NaSrAlF$_{6}$ (#149) by optB88-vdW → V/N 14.2 Å^3/atom [experiment: NaSrAlF6 (Pna21): volume = 12.72 Å³/atom (diffraction)]
YPdP (P63/mmc) by HSE06 hybrid DFT (remark: doubtful) → N(E) within ~0.2 eV of E$_{F}$ 0.270 states/eV per atom
MgPt$_{2}$Si (#139), on the lattice of MgPt2Ga by AM05+SOC → N(E) within ~0.2 eV of E$_{F}$ 0.700 states/eV per atom, mean magnitude of the group velocity on the Fermi surface 3.862 10⁵ m/s
RhIn$_{2}$ (#225) by BEEF-vdW → N(E) within ~0.2 eV of E$_{F}$ 0.552 states/eV per atom, mean magnitude of the group velocity on the Fermi surface 8.022 10⁵ m/s, G$_{Hill}$ 26.40 GPa, VRH-averaged elastic modulus E 71.61 GPa, C11 117.8 GPa, C12 65.66 GPa
Hf$_{3}$VCN$_{3}$ (#47) by PBEsol+SOC (remark: doubtful) → N(E) within ~0.2 eV of E$_{F}$ 0.395 states/eV per atom, largest atomic spin magnetic moment 1.395 μB
ordered RbNa$_{0.5}$Li$_{0.5}$Te (#115) by SevenNet-l3i5 (machine-learned potential) → lowest zone-centre optic mode frequency (negative when imaginary) 47.46 cm^-1
Lu2Si2O7 (C2/m), +3% biaxial strain in the (100) plane by DD-RSH-CAM+SOC → calculated bandgap 8.58 eV [experiment: unstrained Lu2Si2O7 (C2/m): optical gap = 7.15 eV (10 K, exciton peak in synchrotron VUV luminescence excitation)]
MgCd$_{5}$S$_{2}$Te$_{4}$ (#156) by r2SCAN+D3(BJ)-ATM → lowest zone-centre optic mode frequency (negative when imaginary) 19.29 cm^-1